rVV10 gives Bi1 Sb1 Sc2 Se4 Te2 (Cm) a lowest q = 0 optical phonon frequency ν<sub>opt</sub> (minus sign if imaginary) of 44.57 cm⁻¹.

PET-MAD-S 1.6 (machine-learned potential) gives Hg2 Si1 Te4 (I-42m) a lowest q = 0 optical phonon frequency ν<sub>opt</sub> (minus sign if imaginary) of 29.47 cm⁻¹, an average κ<sub>L</sub> at 300 K of 1.073 W/(m·K), a lattice thermal conductivity κ<sub>⊥</sub> (normal to c) at 300 K of 0.948 W/(m·K), a lattice thermal conductivity κ<sub>L</sub> along c at 300 K of 1.323 W/(m·K) and an orientation-averaged phonon thermal conductivity at 300 K for isotopically pure material of 1.083 W/(m·K).

GFN1-xTB (tight binding) gives C1 Ge6 Si1 (P3m1) ((0001)-plane biaxial strain: +1.5%, cell clamped out of plane) a lowest q = 0 optical phonon frequency ν<sub>opt</sub> (minus sign if imaginary) of 40.11 cm⁻¹.

r2SCAN gives LaGaSe2 (P21/m) a lowest q = 0 optical phonon frequency ν<sub>opt</sub> (minus sign if imaginary) of 51.42 cm⁻¹, an average electronic part of the relative permittivity of 10.76 and a directionally averaged long-wavelength refractive index of 3.280.

HSE06 predicts that HfTi2N2 (Immm) (at 5 GPa) has a lowest q = 0 optical phonon frequency ν<sub>opt</sub> (minus sign if imaginary) of 161.1 cm⁻¹.

MACE-MPA-0 (machine-learned potential) predicts that intermetallic NbAgIn<sub>2</sub> (P4/mmm) has a lowest q = 0 optical phonon frequency ν<sub>opt</sub> (minus sign if imaginary) of 88.29 cm⁻¹.

MACE-MPA-0 (machine-learned potential) gives intermetallic TiRuAuPt (Pmmm) a lowest q = 0 optical phonon frequency ν<sub>opt</sub> (minus sign if imaginary) of 95.43 cm⁻¹.

r2SCAN predicts that La2P (Pnnm) has a lowest q = 0 optical phonon frequency ν<sub>opt</sub> (minus sign if imaginary) of 39.77 cm⁻¹.

PBEsol gives La1 O1 P1 Zn1 (R-3m) a lowest q = 0 optical phonon frequency ν<sub>opt</sub> (minus sign if imaginary) of 70.04 cm⁻¹.

SevenNet-0 (machine-learned potential) gives Cu2 Mn1 Se1 Sn1 Te3 (Cm) a lowest q = 0 optical phonon frequency ν<sub>opt</sub> (minus sign if imaginary) of 46.07 cm⁻¹.

HSE06 gives intermetallic Ag<sub>3</sub>Ga (Pm-3m) a lowest q = 0 optical phonon frequency ν<sub>opt</sub> (minus sign if imaginary) of 85.99 cm⁻¹.

HSE06+D3(BJ) gives 1T-NbTe<sub>2</sub> (ε_[11-20] = +2.25%, uniaxial) a lowest q = 0 optical phonon frequency ν<sub>opt</sub> (minus sign if imaginary) of 122.0 cm⁻¹.

r2SCAN gives AgInTe2 (I-42d) a lowest q = 0 optical phonon frequency ν<sub>opt</sub> (minus sign if imaginary) of 29.08 cm⁻¹.

r2SCAN gives xenotime-type LuPO<sub>4</sub> (under 8 GPa pressure) a lowest q = 0 optical phonon frequency ν<sub>opt</sub> (minus sign if imaginary) of 82.54 cm⁻¹, an average κ<sub>L</sub> at 300 K of 20.42 W/(m·K), a lattice thermal conductivity κ<sub>⊥</sub> (normal to c) at 300 K of 19.52 W/(m·K), a lattice thermal conductivity κ<sub>L</sub> along c at 300 K of 22.22 W/(m·K) and an orientation-averaged phonon thermal conductivity at 300 K for isotopically pure material of 20.44 W/(m·K). As measured, LuPO4 (I41/amd) at ambient pressure has a thermal conductivity of 11.97 W/(m K) (polycrystal, 98% dense, 293 K, from thermal diffusivity and specific heat).

HSE06 gives YNi2Zn4 (I4/mmm) a lowest q = 0 optical phonon frequency ν<sub>opt</sub> (minus sign if imaginary) of 88.26 cm⁻¹.

PBEsol predicts that Ag1 Ga1 Ge1 Se4 (I-4) has a lowest q = 0 optical phonon frequency ν<sub>opt</sub> (minus sign if imaginary) of 51.11 cm⁻¹.